Simulation summary

## vacancy-ordered double perovskite ZrRb2Cl6 (space group Fm-3m)
DFT-r2SCAN results
isotropic Poisson ratio (VRH): 0.271
isotropic aggregate V_P: 2.900 km s⁻¹
polycrystalline transverse sound velocity: 1.625 km s⁻¹
Debye temperature Θ_D from the average sound velocity: 174.5 K

## α-Sn (space group Fd-3m)
DFT-r2SCAN results
isotropic Poisson ratio (VRH): 0.258
empirically predicted hardness H_V: 3.799 GPa
isotropic aggregate V_P: 3.718 km s⁻¹
polycrystalline transverse sound velocity: 2.125 km s⁻¹
Debye temperature Θ_D from the average sound velocity: 214.1 K
experiment: Debye temperature 210 K (gray, calorimetric, low-temperature limit); Sn (I41/amd): longitudinal speed of sound 3.32 km/s (polycrystal, 295 K), transverse speed of sound 1.67 km/s (polycrystal, 295 K); Sn (phase not stated): Knoop hardness 7.1 kgf/mm² (polycrystal, 100 g load); Sn (tetragonal, I41/amd): Poisson's ratio 0.33 (298 K)

## beta1-Ni3Si
DFT-PBEsol results
isotropic Poisson ratio (VRH): 0.289
isotropic aggregate V_P: 6.999 km s⁻¹
polycrystalline transverse sound velocity: 3.809 km s⁻¹
Debye temperature Θ_D from the average sound velocity: 579.4 K

## diamond cubic Si (space group Fd-3m)
DFT-PBEsol results
isotropic Poisson ratio (VRH): 0.230
empirically predicted hardness H_V: 9.316 GPa
isotropic aggregate V_P: 8.700 km s⁻¹
polycrystalline transverse sound velocity: 5.150 km s⁻¹
Debye temperature Θ_D from the average sound velocity: 625.2 K
experiment: Poisson's ratio 0.22 (298 K), microindentation hardness 11.27 GPa, longitudinal speed of sound 8.43 km/s (approximate, anisotropic), transverse speed of sound 5420 m/s (average value), Debye temperature 658 K (diamond, below 4 K)

## B2 CuPd (space group Pm-3m)
DFT-r2SCAN results
isotropic Poisson ratio (VRH): 0.365

## Hf4CN3 (space group Pm-3m)
DFT-PBE results
isotropic Poisson ratio (VRH): 0.230
isotropic aggregate V_P: 6.086 km s⁻¹
polycrystalline transverse sound velocity: 3.604 km s⁻¹
Debye temperature Θ_D from the average sound velocity: 521.0 K

## cubic perovskite PbCsI3
PBE+D3(BJ) results
isotropic Poisson ratio (VRH): 0.300
isotropic aggregate V_P: 2.455 km s⁻¹
polycrystalline transverse sound velocity: 1.312 km s⁻¹
Debye temperature Θ_D from the average sound velocity: 117.7 K

## cubic SrHfO3 (space group Pm-3m)
DFT-PBE results
isotropic Poisson ratio (VRH): 0.248
isotropic aggregate V_P: 6.355 km s⁻¹
polycrystalline transverse sound velocity: 3.679 km s⁻¹
Debye temperature Θ_D from the average sound velocity: 500.0 K
experiment: SrHfO3 (orthorhombic perovskite, Pnma): longitudinal speed of sound 6118 m/s (ceramic, 298 K, 91% dense, ultrasonic pulse-echo), transverse speed of sound 3531 m/s (ceramic, 298 K, 91% dense, ultrasonic pulse-echo), Debye temperature 490 K (ceramic, from elastic constants, 91% dense, ultrasonic pulse-echo)

## rock-salt BaO (space group Fm-3m)
rSCAN results
isotropic Poisson ratio (VRH): 0.290
isotropic aggregate V_P: 4.595 km s⁻¹
polycrystalline transverse sound velocity: 2.500 km s⁻¹
Debye temperature Θ_D from the average sound velocity: 300.1 K
experiment: Poisson's ratio 0.287 (rock salt, 296 K, adiabatic, Hill average of single-crystal constants, ultrasonic pulse), longitudinal speed of sound 4.528 km/s (rock salt, 296 K, adiabatic, Hill average of single-crystal constants, ultrasonic pulse), transverse speed of sound 2.473 km/s (rock salt, 280 K, adiabatic, Hill average of single-crystal constants, ultrasonic pulse), Debye temperature 297 K (rock salt, 296 K, from elastic constants, Hill average of single-crystal constants)

## cubic perovskite SrTaO3 (space group Pm-3m)
DFT-PBE results
isotropic Poisson ratio (VRH): 0.309
isotropic aggregate V_P: 6.101 km s⁻¹
polycrystalline transverse sound velocity: 3.207 km s⁻¹
Debye temperature Θ_D from the average sound velocity: 449.4 K

## diamond (C)
DFT-r2SCAN results
isotropic Poisson ratio (VRH): 0.068
empirically predicted hardness H_V: 82.52 GPa
isotropic aggregate V_P: 18.29 km s⁻¹
polycrystalline transverse sound velocity: 12.45 km s⁻¹
Debye temperature Θ_D from the average sound velocity: 2268 K
experiment: Poisson's ratio 0.0691 (single crystal), Knoop hardness 68.65 GPa (diamond, 298 K), longitudinal speed of sound 18.15 km/s (295 K, Voigt-Reuss-Hill average of measured elastic constants), transverse speed of sound 12.3 km/s (diamond, derived from measured elastic constants), Debye temperature 2240 K (diamond)

## rock-salt PbSe (space group Fm-3m)
DFT-PBEsol results
isotropic Poisson ratio (VRH): 0.264
isotropic aggregate V_P: 3.365 km s⁻¹
polycrystalline transverse sound velocity: 1.905 km s⁻¹
Debye temperature Θ_D from the average sound velocity: 206.8 K
experiment: Poisson's ratio 0.291 (isotropic average of measured elastic constants), longitudinal speed of sound 3200 m/s (300 K, ultrasonic pulse-echo), transverse speed of sound 1750 m/s (300 K, ultrasonic pulse-echo), Debye temperature 138 K (cubic, single crystal)